r²SCAN gives SiB in P6₃/mmc a V/N of 10.3 Å³ per atom.

r²SCAN+rVV10 predicts that Al₂MgSiP₄ in I-42m has a V/N of 20.6 Å³ per atom.

r²SCAN gives Re2OsC in P-6m2 a V/N of 12.2 Å³ per atom.

r²SCAN+rVV10 predicts that Cd₂GeTe₂Se in R3m has a V/N of 30.0 Å³ per atom.

r²SCAN+U gives LuCu6Ta7O22 in C2 a V/N of 12.1 Å³ per atom.

r²SCAN+U gives W₃Zn₂O₈ in P2₁3 a V/N of 11.8 Å³ per atom.

r²SCAN+rVV10 gives CsNaY₃O₂F₉ in Amm2 a V/N of 15.8 Å³ per atom.

r²SCAN+rVV10 predicts that ordered Cd₀.₃₇₅Zn₀.₆₂₅Br₂ in P2₁/m has a V/N of 29.6 Å³ per atom.

r²SCAN gives Al3Te5 in P21 a V/N of 34.7 Å³ per atom.

r²SCAN gives AlFe₄Ge in C2/m a V/N of 12.4 Å³ per atom.

r²SCAN predicts that MgYLuS₄ in Imma has a V/N of 24.1 Å³ per atom.

r²SCAN predicts that BiIr₃TiHf₂Sb₂ in I-4m2 has a V/N of 20.7 Å³ per atom.

r²SCAN+rVV10 gives Ba₂SiP₄ in I-42d a V/N of 25.8 Å³ per atom.

r²SCAN predicts that MoNCl in Pmmn has a V/N of 17.3 Å³ per atom.

r²SCAN gives Al₄Li in I4/m a V/N of 16.1 Å³ per atom.

r²SCAN predicts that Co₃Si₇ in Im-3m has a V/N of 12.4 Å³ per atom.

r²SCAN gives HfRa₂Si₂O₈ in P4bm a V/N of 15.8 Å³ per atom.

r²SCAN+rVV10 gives W4Mo3Te6S8 in P-6 a V/N of 22.5 Å³ per atom.

r²SCAN predicts that Nb₂TiSrBa₄O₁₂ in R-3m has a V/N of 14.9 Å³ per atom.

r²SCAN predicts that SnBa in Cmcm has a V/N of 40.0 Å³ per atom. Measurements on it find a volume of 38.53 Å³/atom (diffraction).

r²SCAN gives NiTe in R3m a V/N of 19.4 Å³ per atom. As measured, NiTe (P63/mmc) has a volume of 18.45 Å³/atom (diffraction).

r²SCAN predicts that ReKN₂ in P6₃/mmc has a V/N of 11.9 Å³ per atom.

r²SCAN predicts that wurtzite GaAs in P6₃mc has a V/N of 22.8 Å³ per atom. Experimentally, GaAs (F-43m) has a volume of 22.59 Å³/atom (diffraction).

r²SCAN predicts that LaAgMgTeO6 in P21 has a V/N of 12.2 Å³ per atom.

r²SCAN+D4 gives AuCl in P3₂21 a V/N of 26.7 Å³ per atom.

r²SCAN gives Ge₂B₂O₇ in P-1 a V/N of 9.0 Å³ per atom.

r²SCAN gives VSi2 in F222 a V/N of 12.5 Å³ per atom. As measured, VSi2 (P6422) has a volume of 12.82 Å³/atom (diffraction).

r²SCAN+rVV10 predicts that Mo₄Ga₃Se₁₀S in P321 has a V/N of 22.2 Å³ per atom.

GGA-PBEsol predicts that SrCaAlSi2 in Pnma has a V/N of 22.4 Å³ per atom.

optB86b-vdW predicts that LiThSb2 in P4/nmm has a V/N of 25.4 Å³ per atom.

HSE predicts that tetragonal garnet CaGeO₃ has a V/N of 12.2 Å³ per atom. When CaGeO3 (Pnma) is measured, the volume is 10.32 Å³/atom (diffraction).

r²SCAN predicts that Al₂Fe₅Si₆ in I-4 has a V/N of 12.0 Å³ per atom.